Computed values

Formula; Symmetry; System; measured; Functional; Remark; Result
tetragonal CuLiO; I4/mmm, No. 139; -; a = 8.514, c = 3.809 Å (diffraction); PBE; -; "a-axis lattice constant 8.512 Å; c lattice constant 3.873 Å; calculated density 4.094 g/cc; mean NN distance 1.899 Å; shortest Cu–neighbor distance in the first coordination shell 1.864 Å; maximum first-shell bond length around copper 1.864 Å"
h-scandium mononitride; -; -; ScN (Fm-3m): band gap = 0.9 eV; GW (G0W0 from PBE); -; calculated band gap 1.63 eV
TiO2; P3221; -; TiO2 (P42/mnm): volume = 10.41 Å³/atom (diffraction); PET-MAD-S 1.6 (machine-learned potential); -; atomic volume 19.7 Å³ per atom
tetragonal ordered Sn0.5Si0.5O2; I-4, No. 82; -; -; PBEsol; -; CBM effective mass 0.60 m_0
tetragonal ordered PbS0.5Se0.5; P4/mmm, No. 123; -; -; r2SCAN; -; atomic volume 28.1 Å³ per atom
monoclinic BInN2; Cm, No. 8; -; -; PBE; -; m_h* (harmonic average over directions) 0.375 m_0
monoclinic ordered Sn0.25Ge0.75; C2/m, No. 12; -; -; PBEsol; -; enthalpy of formation 0.04 eV/atom
trigonal yttrium monoaluminate; P3m1, No. 156; -; -; r²SCAN+rVV10; -; CBM effective mass 0.41 m_0
Mo4Se5Te3; Pm; -; -; r²SCAN+D3(BJ); -; atomic volume 22.4 Å³ per atom
Cu2HgSiTe4; I-4; -; -; PET-MAD-S 1.6 (machine-learned potential); -; lowest optical-branch frequency at the BZ center (negative for an imaginary mode) 40.56 cm^-1
matlockite-type ClFSr; P4/nmm, No. 129; +2.4% biaxial strain in the (001) plane; -; PBE; doubtful; m_h* (harmonic average over directions) 1.655 m_0
monoclinic AsNiSe3; C2/m, No. 12; -1.2% biaxial strain in the (001) plane; -; rev-vdW-DF2; -; "maximum first-shell bond length around arsenic 2.649 Å; lattice strain perpendicular to the (001) planes 2.269 %"
Mg2ZrSnO6; Fm-3m; -; -; rSCAN; -; calculated minimum direct energy gap 1.596 eV
rhombohedral C2CdMnO6; R-3, No. 148; -; -; PET-OMat-S (machine-learned potential); -; "second-order elastic constant C44 34.67 GPa; Poisson's ratio from the Hill-averaged bulk and shear moduli 0.321; speed of sound (longitudinal, polycrystalline) 5.808 km/s; v_t (polycrystal) 2.984 km/s; θ_D^el 442.2 K"
monoclinic CoMnNi6; C2/m, No. 12; -1% biaxial strain in the (001) plane; -; PBE; -; "electronic density of states near the Fermi level (within about 0.2 eV) 1.308 states/eV per atom; spin polarisation in the vicinity of the Fermi level -62.02 %; maximum spin magnetic moment on a single atom 3.241 μ_B; ΔE vs. the undeformed cell 2.112 meV per atom; average in-plane stress (σ_xx + σ_yy)/2 (tensile > 0) -3.093 GPa"
tetragonal KLiN2Sn; P-4m2, No. 115; +1% biaxial strain in the (100) plane; -; PBEsol+D3(BJ); -; lowest optical-branch frequency at the BZ center (negative for an imaginary mode) 92.71 cm^-1